We ran HSE06 hybrid DFT on Rb2GeBr2I2 (I4/mmm, tetragonal) (+2% biaxial strain in the (001) plane, other dimensions held) and found that its computed band gap is 1.91 eV.
We ran PBEsol+SOC on RuPd3Ir2Si3 (Amm2, orthorhombic) (on the lattice of RuPd3Ni2Si3) and found that its density of states within about 0.2 eV of the Fermi level is 0.548 states/eV per atom.
When Li3In (I4/mmm, tetragonal) (on the lattice of Pd3In) is calculated with HSE06 hybrid DFT, the computed band gap is 0.00 eV.
We ran DFT-LDA on Bi2Sb2Te3 (R-3m, rhombohedral) and found that its formation energy is -0.09 eV per atom.
When AgNi2VS4 (P-42m) is calculated with r2SCAN meta-GGA, the density of states within about 0.2 eV of the Fermi level is 0.552 states/eV per atom, the spin polarisation near the Fermi level is -96.89 % and the largest spin moment on one atom is 0.737 μB.
We ran SevenNet-0 (machine-learned potential) on AuAgCl6 (P312) and found that its volume is 25.5 Å³ per atom.
We ran MVS on Ru3Ir4Co (Amm2, orthorhombic) (+3% uniaxial strain along [100]) and found that its density of states within about 0.2 eV of the Fermi level is 1.109 states/eV per atom.
When C13H6Cl2N3O2 (P21/c, monoclinic) is calculated with HSE06+D3, the volume is 12.2 Å³ per atom. Experimentally, it has a volume of 12.42 Å³/atom (293 K, diffraction).
When SbGaS2Se (Cmc21, orthorhombic) is calculated with TASK, the onset of strong absorption (10 per μm) is 2.894 eV, the reflectance at 589 nm is 24.64 %, the refractive index at 589 nm is 2.972, the extinction coefficient at 589 nm is 0.000, the refractive index at 193 nm is 1.666 and the extinction coefficient at 193 nm is 1.884.
When BTe3O3F15 (P63/m, hexagonal) (-1.5% biaxial strain in the (0001) plane) is calculated with GW (G₀W₀@r2SCAN), the computed smallest direct gap is 9.091 eV.
We ran HSE06 hybrid DFT on Ni3PtAg5 (Imm2, orthorhombic) (no spin) and found that its density of states within about 0.4 eV of the Fermi level is 0.517 states/eV per atom.
When Ag2CuPO4 (P1, triclinic) (+0.8% uniaxial strain along [001]) is calculated with HSE06 hybrid DFT, the computed smallest direct gap is 2.237 eV and the hole mass (harmonic mean over directions) is 2.483 m_e.
When AuAg4CuSn4 (Pm, monoclinic) (+2% biaxial strain in the (001) plane, other dimensions held) is calculated with r2SCAN meta-GGA (remark: doubtful), the density of states within about 0.2 eV of the Fermi level is 0.301 states/eV per atom.
When NpPt (Cmcm, orthorhombic) (+3% biaxial strain in the (001) plane) is calculated with r2SCAN meta-GGA, the volume is 23.7 Å³ per atom.
When pyrite-type platinum(IV) oxide (-1.2% biaxial strain in the (111) plane) is calculated with MACE-MPA-0 (machine-learned potential), the energy relative to the unstrained cell is 3.740 meV/atom and the mean in-plane stress, positive in tension is -4.894 GPa.
When Mn2GeCl6 (C2/m, monoclinic) (spins up-up-down-down) is calculated with OFR2, the largest spin moment on one atom is 4.479 μB and the energy relative to the parallel start is -6.132 meV per Mn atom.
We ran DFT (PBEsol) on Mn4PAs3 (Pm, monoclinic) (+3.6% uniaxial strain along [001], other dimensions held) and found that its mean distance to the nearest neighbour is 2.329 Å, its shortest distance from P to its first shell of neighbours is 2.252 Å and its longest distance from P to its first shell of neighbours is 2.538 Å.
When Cd2WNbN4 (P-6m2, hexagonal) (at 5 GPa) is calculated with DFT (PBEsol), the density of states within about 0.2 eV of the Fermi level is 0.343 states/eV per atom.
We ran PET-OMat-S (machine-learned potential) on Zr2IrNi3Si4 (P-4m2, tetragonal) and found that its lowest optical phonon at the zone centre (negative if imaginary) is 93.34 cm⁻¹.
When Co4FePtNi12 (P-1) is calculated with DFT (PBEsol), the longest distance from Ni to its first shell of neighbours is 2.579 Å.
We ran HSE06 hybrid DFT on Nb2V3Mo (R-3m, rhombohedral) (-1% biaxial strain in the (0001) plane) and found that its energy relative to the unstrained cell is 3.176 meV/atom and its mean in-plane stress, positive in tension is -3.258 GPa.
When hafnium orthosilicate (HfSiO4) (F-43m, cubic) is calculated with HSE06 hybrid DFT (remark: doubtful), the volume is 22.9 Å³ per atom. As measured, HfSiO4 (I41/amd) has a volume of 10.73 Å³/atom (diffraction).
We ran DFT-LDA on MoTi2C (Cmcm, orthorhombic) and found that its density of states within about 0.2 eV of the Fermi level is 0.702 states/eV per atom.
We ran WC on Mn2Co3Si (P-3m1, trigonal) (remark: doubtful: it includes the strain energy of another functional's geometry) and found that its formation energy is -0.33 eV per atom.
We ran CAM-B3LYP on In7Te10 (R32, rhombohedral) (at 1.5 GPa) and found that its computed band gap is 4.34 eV.
When Ba3As2Sb (P-62m, hexagonal) (-1.2% biaxial strain in the (10-10) plane) is calculated with evGW0@PBEsol, the computed smallest direct gap is 1.194 eV.
We ran DFT (PBEsol) on Ag12Al5Ga (P-62m, hexagonal) and found that its density of states within about 0.4 eV of the Fermi level is 0.270 states/eV per atom.
When Rb2CdZnF6 (Fm-3m) is calculated with AM05, the shear modulus (Hill average) is 28.82 GPa, the Young's modulus (Hill average) is 75.42 GPa, the elastic constant C11 is 114.0 GPa, the elastic constant C12 is 41.46 GPa and the elastic constant C44 is 24.70 GPa.
We ran HSE06 hybrid DFT on Fe2TlTe3 (Cmcm) (spins parallel) and found that its magnetic moment is 0.96 μB per atom.
We ran rev-vdW-DF2 on GaAlSe2 (P-6m2, hexagonal) (-2% biaxial strain in the (0001) plane) and found that its hole mass (harmonic mean over directions) is 0.341 m_e, its median energy of the optical transitions is 4.728 eV, its energy relative to the unstrained cell is 7.388 meV/atom and its mean in-plane stress, positive in tension is -2.356 GPa.
We ran CHGNet 0.3.0 (machine-learned potential) on hcp Ru (P63/mmc) (-1.6% biaxial strain in the (0001) plane) and found that its energy relative to the unstrained cell is 6.935 meV/atom and its mean in-plane stress, positive in tension is -5.000 GPa.
We ran vdW-DF on C2H8IN (C2/m, monoclinic) and found that its volume is 11.9 Å³ per atom.